Simulation summary

crystal; symmetry; system; experiment; functional; remark; result
B2 TiZn; Pm-3m; -; -; DFT (PBE); doubtful: it includes the strain energy of another functional's geometry; heat of formation -0.18 eV atom⁻¹
Hg2MgTe3; I-4m2, #119; (100) facet, t_film = 6.9 Å; -; SevenNet-l3i5 (machine-learned potential); -; surface energy σ 0.16 J/m²
GeSi10Sn; Pm, #6; -; -; PBEsol0; -; calculated band gap E_g 1.35 eV
Lu2FeAl3; R-3m; neutral Lu vacancy, 24-atom cell; -; DFT (PBE); -; "average outward displacement of the defect's nearest neighbors -0.002 Å; maximum atomic displacement in the host lattice 0.207 Å"
MoS5Se3W3; P3m1, #156; Se-site Sb (site 1 of 3), site fraction 1/9; -; PBE+D3(BJ); -; energy of substitution 2.16 eV
wolframite-type ScTaO4; P2/c; (001) surface, 7.7 Å film; -; DFT (LDA); -; ionization potential (IP) 6.84 eV
cubic BaSnO3; Pm-3m; neutral Li interstitial, 35-atom cell, from the pure elements; -; MACE-MPA-0 (machine-learned potential); -; ΔE_f -0.09 eV
tetragonal strontium hafnate; -; Sr-site Bi, site fraction 1/8; -; DFT (PBE); -; "length of lattice vector a 5.794 Å; c-axis length 8.345 Å; average distance from the impurity site to the 8 nearest atoms 2.834 Å; volume change per atom 0.145 %"
ZrSnS4; P2/m; sheet, 2 layers; -; revPBE; -; electron affinity χ 6.32 eV
AlN5Sc4; R-3m, #166; neutral vacancy on the N sublattice (site 3 of 3), 40 atoms per supercell, pure elements as reference; -; DFT (r2SCAN); -; ΔE_f 4.23 eV
2H-tungsten disulfide; -; sheet, 4 layers thick; WS2 (P63/mmc): smallest direct gap 1.97 eV (roughly, as the A exciton's energy, at an unstated temperature, by spectroscopic ellipsometry, on exfoliated multilayer flakes); rev-vdW-DF2; -; calculated direct gap E_g,dir 1.817 eV
InGaAs2; P3m1; (11-20) surface, 6.2 Å film; -; DFT (PBEsol); -; "mean NN distance 2.486 Å; slab thickness between the outermost nuclei 4.753 Å; smallest interatomic separation 2.414 Å"
Al2NP; P3m1; (11-20) surface, 7.0 Å film; -; PBE+D3; doubtful: it includes the strain energy of another functional's geometry; surface energy σ 0.59 J/m²
Al3CoNi2; Cmmm, #65; (010) facet, t_film = 18.4 Å; -; DFT (PBE); -; electron work function 4.83 eV
HfN5Ti2Zr2; I4/mmm, #139; (110) facet, t_film = 4.5 Å; -; DFT (PBE); -; calculated band gap E_g 0.00 eV
wurtzite CdSe; P63mc; (10-10) surface, 14.8 Å film; CdSe (P63mc): electron affinity 4.95 eV (approximate value); HSEsol; -; electron affinity χ 4.30 eV